Computed values

BeHg2Te3 (Cmc2_1) by PBEsol -> theoretical lowest direct bandgap 0.445 eV
AuBaMg2Zn (I4mm) by r2SCAN+rVV10 -> cell volume per atom 25.1 Å³ per atom
NSSc2 (R3m) by AM05 -> electronic density of states near the Fermi level (within about 0.2 eV) 0.440 states/eV per atom, mean magnitude of the group velocity on the Fermi surface 3.538 10⁵ m/s
MgO3Sn (P2_1/m), -3% biaxial strain in the (001) plane by rVV10 -> theoretical lowest direct bandgap 1.296 eV
Ti (Fddd) by OFR2 -> electronic density of states near the Fermi level (within about 0.2 eV) 2.024 states/eV per atom, mean magnitude of the group velocity on the Fermi surface 2.287 10⁵ m/s
A15 V3As (Pm-3n) by HSE06 (remark: without LO-TO splitting) -> highest Γ-point phonon frequency 299 1/cm
cubic Laves phase NdPt2 by PBEsol -> enthalpy of formation -1.05 eV/atom [lab value: formation enthalpy = -293.8 kJ/mol (powder, direct synthesis calorimetry)]
Li2O3Zr (Cmmm) by PBEsol -> enthalpy of formation -2.80 eV/atom [lab value: Li2O3Zr (C2/c): formation enthalpy = -1777 kJ/mol, or -3.069 eV/atom (298.15 K, isoperibol solution calorimetry)]
Co4N (Pm-3m) by LAK -> magnetic moment per atom 1.41 μB/atom
GaIn2LaO6 (R-3) by HSE06 -> cell volume per atom 14.3 Å³ per atom
Fe2Li3Nb3OsSn3 (Imm2) by r2SCAN -> cell volume per atom 14.9 Å³ per atom
Co4HfNbSi4 (Cmmm) by PBEsol -> electronic density of states near the Fermi level (within about 0.2 eV) 0.472 states/eV per atom
AlSb by RS-DDH -> theoretical band gap E_g 1.65 eV [lab value: band gap = 1.65 eV (zincblende)]
SrPd2In (P63/mmc) by PET-OMat-S (machine-learned potential) -> enthalpy of formation -0.65 eV/atom
Ti4C2SbP (P-6m2) by PBEsol (remark: without LO-TO splitting) -> highest Γ-point phonon frequency 593 1/cm
RbNa5H6 (P-62m) by PBEsol -> static dielectric constant κ 26.9
NiTi3VZn (Imm2) by PBEsol -> transverse acoustic velocity v_T in polycrystalline form 2.804 km/s, Debye temperature from elastic wave velocities 386.5 K
Ag4CuRuSc4 (Cmmm) by r2SCAN -> bulk modulus B_0 107 GPa
NiO3Si (R-3), -0.75% uniaxial strain along [0001] by PBEsol -> softest optical mode frequency at q = 0 (negative if unstable) 204.4 1/cm
3R-S2W, +1.2% biaxial strain in the (0001) plane by GFN1-xTB (tight binding) (remark: doubtful: it relaxed to a cell whose proportions differ from the given one's by over 8%) -> theoretical band gap E_g 1.53 eV [lab value: unstrained S2W (3R, R3m): optical gap = 2.07 eV]
AgIn3IrTi3 (P-6) by BEEF-vdW -> theoretical band gap E_g 0.00 eV
Zr2N (P42/mnm) by r2SCAN -> electronic density of states near the Fermi level (within about 0.4 eV) 0.462 states/eV per atom
ordered Sr0.5Ca0.5AuGa (P-3m1), -0.75% uniaxial strain along [1-100] by HISS -> electronic density of states near the Fermi level (within about 0.2 eV) 0.416 states/eV per atom, E_strained − E_unstrained 0.428 meV atom⁻¹, uniaxial stress σ (positive in tension) -0.685 GPa
ordered NaCd0.5Zn1.5Al0.5Ga0.5O4 (P1) by r2SCAN -> enthalpy of formation -1.96 eV/atom
CsNa2Bi (Pmmn) by PBEsol -> cell volume per atom 39.9 Å³ per atom
InLiO4Zn2 (I-42m) by rMS-RPBEl -> cell volume per atom 12.9 Å³ per atom
CdO5SiSn (C2/c), at 8 GPa by HSE06 -> theoretical lowest direct bandgap 4.582 eV
CaCu2Mg2 (I4/mmm) by MS1 -> enthalpy of formation -0.09 eV/atom
orthorhombic MgSiN2 (Pna21), +2.25% biaxial strain in the (100) plane by PBEsol -> cell volume per atom 11.0 Å³ per atom
O2SrZn (R-3m) by PBEsol+U -> cell volume per atom 18.2 Å³ per atom [lab value: O2SrZn (Pnma): volume = 13.90 Å³/atom (diffraction)]
Ta2WMo (Fm-3m) by PBEsol -> cell volume per atom 16.4 Å³ per atom
VPdNi2Ge2 (P4mm) by r2SCAN -> theoretical band gap E_g 0.00 eV